DFT results

crystal	space group	experiment	method	volume [Å³/atom]
trigonal ZrY₂N₃	P3̄m1	-	r²SCAN	13.6
cubic V₂TiO₇	Pa3̄	-	r2SCANh	15.6
orthorhombic In₄BaSe₇	Pmn2₁	-	HSE06	31.8
Ni3In2Se2	R-3m	-	r²SCAN	17.2
orthorhombic NaSCN	Pnma	volume 19.36 Å³/atom (diffraction)	r²SCAN	18.8
orthorhombic GaMgAgSe₃	C222₁	-	r2SCAN+rVV10	24.9
Hf3TiN2	Amm2	-	r²SCAN	14.6
tetragonal V₈N	P4₂/mnm	-	r²SCAN	12.4
orthorhombic ZnIrHf	Cmcm	-	r²SCAN	16.7
tetragonal Gd₃Te₄	I4/mmm	-	r2SCAN+rVV10	33.4
hexagonal Rh₂Ni₃La	P6/mmm	-	r²SCAN	15.4
monoclinic CoMn₃B₄	Pm	-	r²SCAN	8.2